MnIr2Al4, (0001) slab, approximately 13 Å thick, indexed in the ordered unit cell, with In on the outermost Al sites by HSE03 => near-Fermi-level density of states (DOS, window half-width ≈ 0.2 eV) 0.340 states/eV per atom, spin polarisation near the Fermi level -43.98 %, largest on-site spin moment 3.932 μB
monoclinic zirconium(IV) oxide by GW (G0W0@r2SCAN) => calculated maximum gap around the Fermi energy 5.238 eV, calculated gap between the highest occupied and lowest unoccupied levels 5.238 eV [expt.: band gap = 5.5 eV]